First-principles data

KLuS2 (#166) by mBJ → theoretical mBJ band gap 3.58 eV; vs expt.: optical gap = 4.03 eV (at room temperature, by photoluminescence excitation, on Eu-doped single-crystalline platelets)